DFT results

r²SCAN gives monoclinic RhRu5 (No. 12) a shortest nearest-neighbor distance of 2.592 Å.
HSE06+D3 predicts that a nanosheet of monoclinic ZrSSe (No. 10) (4-layer stack) has a mean nearest-neighbour (NN) spacing of 2.597 Å, a thickness t measured between outermost atomic centres of 21.55 Å and an average interlayer spacing of 6.112 Å.
r²SCAN gives the (010) surface of HgZn2SSe2 (Imm2) (4.0 Å film) a computed VBM–CBM gap of 1.89 eV.
vdW-DF2 predicts that the rhombohedral ZnCu2RuY4 (11-20) surface (No. 166) (film thickness 12.2 Å) has an electronic density of states near the Fermi level (within about 0.2 eV) of 0.772 states/eV per atom.
HSE06 gives monoclinic Al2Ni3Co3Nb4 (No. 6) (remark: doubtful: the cell and its end members may not have kept one structure) an alloy formation enthalpy from the P63/mmc parent compounds Nb2Co3Al and Nb2Ni3Al of -15.39 meV per atom.
PBEsol gives a (0001)-oriented film of In2AgNi2 (approximately 10 Å thick, indexed in the unit cell of the ordered structure) a workfunction of 4.27 eV.
r²SCAN gives the orthorhombic Rh3Sr2Sb4 (1 1 0) surface (No. 69) (film thickness 10.3 Å) a workfunction of 3.72 eV.
r2SCAN+SOC predicts that the monoclinic ZrKSe2F (0 1 0) surface (No. 11) (film thickness 5.7 Å) has an electron affinity of 3.95 eV.
SevenNet-l3i5 (machine-learned potential) predicts that the monoclinic Zn2Ca3As4 (0 1 0) surface (No. 12) (film thickness 6.2 Å) has a γ_surf of 0.67 J/m².
HSE06 predicts that N substituting for O (site 2 of 3) in NaGeSbO5 (C2/c) (1 in 20) has an a-axis length of 6.786 Å, a length of lattice vector b of 8.931 Å, a c of 7.281 Å, a mean dopant–nearest-neighbour distance of 1.828 Å and a volume change per atom of 0.647 %.
HSEsol+SOC gives the tetragonal Ir2Sc3Mg (1 1 0) surface (No. 123) (film thickness 8.8 Å) a computed VBM–CBM gap of 0.00 eV.
WC gives the orthorhombic AlTi3O (1 1 0) surface (No. 63) (film thickness 8.7 Å) an electronic density of states near the Fermi level (within about 0.2 eV) of 1.000 states/eV per atom.
HSE06 predicts that a neutral copper vacancy defect in monoclinic CuMg3Sr (No. 11) (60-atom supercell) has an electronic density of states near the Fermi level (within about 0.4 eV) of 0.468 states/eV per atom.
r²SCAN predicts that hexagonal CuNi5 (No. 187) has a net magnetic moment μ of 0.60 Bohr magnetons per atom.
r²SCAN predicts that the (100) surface of MnAl3 (P42/mnm) (12.4 Å film) has a mean nearest-neighbour (NN) spacing of 2.428 Å, a slab thickness between the outermost nuclei of 11.54 Å and a shortest nearest-neighbor distance of 2.393 Å.
r²SCAN gives a (001) film of Ti5Ru6As (about 13 Å thick (on the ordered crystal's own axes), with Hf for the outermost Ti) an electronic density of states near the Fermi level (within about 0.2 eV) of 0.525 states/eV per atom.
r2SCAN+SOC gives Ba3Sr2Pd (Immm) (remark: doubtful: it includes the strain energy of another functional's geometry) an E_f of -0.22 eV per atom.
HSE06 gives the (10-10) surface of RhNi2Te6 (P-31m) (11.6 Å film) (remark: doubtful: it includes the strain energy of another functional's geometry) a γ_surf of 0.65 J/m².
r2SCANh predicts that indium at the niobium position in monoclinic gadolinium niobate (1 out of 4) has a computed largest spacing between adjacent energy levels near the Fermi level of 3.304 eV, a M_tot per cell of 26 μB and a maximum local spin moment of 6.951 μB. As measured, undoped GdNbO4 (monoclinic fergusonite, C2/c) has a band gap of 4.93 eV (powder, UV-vis diffuse reflectance).
r²SCAN predicts that triclinic Fe2W5MoS8 (No. 1) has an E_f of -0.54 eV per atom.
r2SCAN+D3(BJ) gives arsenic at the sulfur position (site 4 of 5) in monoclinic MoW3S5Te3 (No. 6) (1 out of 10) an a-axis length of 5.665 Å, a length of lattice vector b of 3.280 Å, a c of 13.30 Å, a mean distance between the dopant and its 3 nearest neighbours of 2.562 Å and a volume change per atom of -0.331 %.
PBEsol predicts that a neutral Ta vacancy in TaV2 (P63/mmc) (36-atom cell, Ta-rich) has a formation enthalpy of 6.20 eV.
HSE06 gives Tl2MnSiSe4 (I-42m) (remark: not the ground state) a computed largest spacing between adjacent energy levels near the Fermi level of 1.029 eV, a computed highest occupied to lowest unoccupied eigenvalue gap of 1.029 eV and a maximum local spin moment of 4.544 μB.
BEEF-vdW predicts that Br substituting for Se in Y8BiTe4Se3 (R-3m) (1 in 6) has an electronic density of states near the Fermi level (within about 0.4 eV) of 0.489 states/eV per atom.